molybdic oxide-II / G0W0 from r²SCAN / calculated G₀W₀ gap 3.67 eV; vs experiment: MoO3 (Pnma): band gap 2.8 eV (powder, diffuse reflectance)
NaLa2Rh3PdGe3 [P-4m2], (112) surface / r2SCAN / work function φ 3.42 eV
gadolinium orthoferrite [Pnma] / r2SCAN / E_f -2.76 eV per atom; vs experiment: formation enthalpy -1370 kJ/mol (compiled experimental thermochemistry)
(NO2)8Tc(AsF6)7F6 [P1] / r²SCAN+rVV10 / calculated band gap 0.55 eV